SevenNet-0 (machine-learned potential) run on CrTl intermetallic in Fd3̄m finished: mean atomic volume = 21.8 Å³/atom
DFT-PBEsol run on tantalum niobium chromium carbide (Ta₃Nb₂CrC₆) in P3m1, -3% [11̄00] uniaxial strain finished: mean atomic volume = 10.4 Å³/atom
DFT-PBEsol run on LiZrCoPb intermetallic in F4̄3m finished: mean atomic volume = 15.7 Å³/atom
SevenNet-0 (machine-learned potential) run on Fe₇Pd intermetallic in I4/mmm finished: mean atomic volume = 12.4 Å³/atom
DFT (r2SCAN) run on Ta₃NbMo₂ intermetallic in I4/mmm, -0.5% biaxial strain parallel to (001) finished: mean atomic volume = 17.0 Å³/atom
DFT (r2SCAN) run on magnesium nitride (Mg₃N₂) in P6₃/mmc finished: mean atomic volume = 12.5 Å³/atom
DFT-PBEsol run on CaIrO3-type MgGeO₃, +1% biaxial strain parallel to (100) finished: mean atomic volume = 9.4 Å³/atom [measured: unstrained MgGeO3 (C2/c): volume 10.88 Å³/atom (293 K, diffraction)]
hybrid DFT (HSE06) run on Ni5GaP in P4/mmm finished: mean atomic volume = 11.2 Å³/atom
PET-MAD-S 1.6+D3(BJ) (machine-learned potential) run on CS₁₄ in R3̄m, P = 1 GPa finished: mean atomic volume = 23.7 Å³/atom [measured: CS14 (R-3m) at ambient pressure: volume 25.30 Å³/atom (diffraction)]
PET-OMat-S (machine-learned potential) run on Pd₄Ba₂As₃Sb in P4̄m2 finished: mean atomic volume = 22.5 Å³/atom
DFT (r2SCAN) run on HfAu₅ intermetallic in Cmmm finished: mean atomic volume = 18.1 Å³/atom
DFT (r2SCAN) run on lithium titanium lead oxide (LiTiPb₂O₆) in R3, +3% [11̄00] uniaxial strain finished: mean atomic volume = 12.7 Å³/atom
SG4 run on V2W3Sn in Cmmm finished: mean atomic volume = 15.4 Å³/atom
hybrid DFT (HSE06) run on orthorhombic CuSrO₂ finished: mean atomic volume = 13.9 Å³/atom
PET-OMat-S (machine-learned potential) run on CuAlS2 in R-3m finished: mean atomic volume = 18.9 Å³/atom [measured: CuAlS2 (I-42d): volume 18.38 Å³/atom (diffraction)]
DFT-PBEsol run on BaCuSb in P63/mmc, +1.5% biaxial strain in the (10-10) plane finished: mean atomic volume = 28.6 Å³/atom
rVV10 run on C4H2N4S4 in C2/c, at 1.5 GPa finished: mean atomic volume = 13.1 Å³/atom [measured: C4H2N4S4 (C2/c) at ambient pressure: volume 15.05 Å³/atom (291 K, diffraction)]
DFT (r2SCAN) run on Pt₃AgZn₂ intermetallic in P4/mmm finished: mean atomic volume = 14.9 Å³/atom
hybrid DFT (HSE06) run on wurtzite BeO in P6₃mc, -3.6% [11̄00] uniaxial strain finished: mean atomic volume = 6.7 Å³/atom [measured: unstrained BeO (P63mc): volume 6.90 Å³/atom (diffraction)]
PET-MAD-S 1.6+D3(BJ) (machine-learned potential) run on MoW₂S₄Te₂ in Cm, -1% [010] uniaxial strain finished: mean atomic volume = 20.3 Å³/atom
DFT-PBEsol run on Mn2RhN in P-6m2 finished: mean atomic volume = 9.8 Å³/atom
hybrid DFT (HSE06) run on Mg3Cd3S4Se2 in P3m1, -1.5% biaxial strain in the (0001) plane finished: mean atomic volume = 24.8 Å³/atom
r2SCAN+rVV10 run on Ca2MnBr6 in R-3 finished: mean atomic volume = 30.3 Å³/atom
r2SCAN-L run on Ca₂Rh₃Pt intermetallic in R3̄m finished: mean atomic volume = 18.1 Å³/atom
r2SCAN+rVV10 run on zirconium titanium sulfide (Zr₂TiS₆) in P3̄1c finished: mean atomic volume = 21.6 Å³/atom
SevenNet-0 (machine-learned potential) run on CuKPb₂S₂F₂ in P4̄m2 finished: mean atomic volume = 20.9 Å³/atom
mBEEF run on Ni2CuIn in Pmmn finished: mean atomic volume = 12.9 Å³/atom
PET-OMat-S+D3(BJ) (machine-learned potential) run on CdI2-type SiS₂ finished: mean atomic volume = 18.0 Å³/atom [measured: SiS2 (I-42d): volume 21.34 Å³/atom (diffraction)]
MACE-MPA-0 (machine-learned potential) run on aluminum sulfide (Al₃S₂) in R3̄m finished: mean atomic volume = 16.9 Å³/atom
r2SCAN+D3(BJ)-ATM run on tantalum sulfide (TaS₂) in Fmm2 finished: mean atomic volume = 19.9 Å³/atom [measured: TaS2 (P63/mmc): volume 19.18 Å³/atom (diffraction)]
AM05 run on HgZnCdMgSe₄ in Pmm2 finished: mean atomic volume = 26.6 Å³/atom
DFT-PBEsol run on MgPb4SSe4 in I4/m, +0.5% biaxial strain in the (001) plane finished: mean atomic volume = 26.6 Å³/atom